DFT results

Nb3ZrCN3 (space group #6) (-1.2% biaxial strain in the (001) plane) was studied in DFT (PBEsol), where its density of states within about 0.2 eV of the Fermi level equals 0.352 states/eV per atom, its energy relative to the unstrained cell equals 6.767 meV/atom and its mean in-plane stress, positive in tension equals -8.285 GPa.
HfVO4 (space group Cmmm) was studied in PBE+U, where its largest spin moment on one atom equals 1.041 μB.
Within SevenNet-l3i5 (machine-learned potential), PbGeSiO6 (space group #3) is found to have a formation energy of -1.6 eV/atom.
Within DFT (PBEsol), HfZr3WC5 (hafnium zirconium tungsten carbide) (space group #160) (+3% uniaxial strain along [11-20]) is found to have a volume of 12 Å³/atom.
Within DFT (PBE), YCrAsS (space group P4/nmm) (remark: doubtful: it includes the strain energy of another functional's geometry) is found to have a formation energy of -0.9 eV/atom.
Experimentally, unstrained SrF2 (Fm-3m) has a refractive index of 1.4371 (at 632.8 nm). Experimentally, unstrained SrF2 (fluorite, Fm-3m) has an electronic permittivity of 2.07 (80 K). Within DFT (PBEsol), cubic SrF2 (space group #225) (+2% biaxial strain in the (110) plane, other dimensions held) is found to have a lowest optical phonon at the zone centre (negative if imaginary) of 186.7 cm⁻¹, a mean electronic relative permittivity of 2.251 and a long-wavelength refractive index (mean over directions) of 1.500.
When SnO2 (P42/mnm) is measured, the refractive index is 2.09 (at 589 nm). When SnO2 (cassiterite (tetragonal), P42/mnm) is measured, the size of the birefringence is 0.096. When SnO2 (rutile, P42/mnm) is measured, the electronic permittivity is 4 (directional average). Within DFT (PBEsol), SnO2 (tin oxide) (space group #227) is found to have a lowest optical phonon at the zone centre (negative if imaginary) of -129.7 cm⁻¹, a mean electronic relative permittivity of 2.709, a long-wavelength refractive index (mean over directions) of 1.646 and a birefringence (extraordinary less ordinary index) of 0.000.
Within DFT (PBE), ordered Mg0.2Zn0.8O (space group #8) (-3.6% biaxial strain in the (100) plane) is found to have an energy relative to the unstrained cell of 18.86 meV/atom and a mean in-plane stress, positive in tension of -6.611 GPa.